When Lu2Al2GaN5 in R-3m is calculated with PBE0, the V/N is 11 Å³/atom.
When Eu2Ag2Al in Immm, orthorhombic is calculated with DFT-PBEsol (remark: doubtful), the lattice constant c is 9.198 Å.
When SrCu2O3 in Pmmn, orthorhombic (ε_[001] = -1.5%, uniaxial) is calculated with DFT-HSE06, the V/N is 13 Å³/atom.
When hexagonal MnCoGe in P6_3/mmc, hexagonal is calculated with BEEF-vdW (remark: without LO-TO splitting), the top zone-centre optical mode is 293 1/cm.
We ran SOGGA11 on Cu4As in I4/m, tetragonal (ε_[110] = -1.2%, uniaxial) and found that its DOS near EF (about ±0.2 eV) is 0.328 states/eV per atom, its E_strain is 0.624 meV per atom and its uniaxial stress (+ tensile, − compressive) is -0.871 GPa.
We ran HSE06+BSE on RbScC2O6 in R-3, rhombohedral and found that its binding energy Eb of the lowest-energy direct exciton is 1.706 eV, its lowest optically allowed excitonic transition energy is 4.551 eV and its refractive index at 589 nm including excitonic effects is 1.754.
When LaCu2Ag3 in P6/mmm (on the lattice of LaPt2Ag3) is calculated with HSE03+SOC, the calculated energy gap is 0.0 eV.
When CoPt3Al4 in R3, rhombohedral (6 GPa) is calculated with DFT-r2SCAN, the volume change is -2.839 %.
When hexagonal Ga2S3 in P61 is calculated with DFT-PBEsol, the V/N is 21 Å³/atom. Experiment gives Ga2S3 (Cc) a volume of 21.34 Å³/atom (294 K, diffraction).
When HgBeS2 in Cm is calculated with DFT-PBEsol, the directionally averaged hole effective mass (harmonic mean) is 0.377 mₑ, the Hill shear modulus is 32.59 GPa, the Young's modulus E in the Hill approximation is 85.38 GPa, the Poisson's ratio νH in the Hill approximation is 0.310 and the polycrystalline longitudinal sound velocity is 4.434 km s⁻¹.
We ran DFT-HSE06 on Sc2RuAg2 in I4/mmm, tetragonal and found that its DOS near EF (about ±0.4 eV) is 0.355 states/eV per atom.
We ran DFT-HSE06 on BaMgO2 in P3_121, trigonal and found that its heat of formation is -2.6 eV/atom.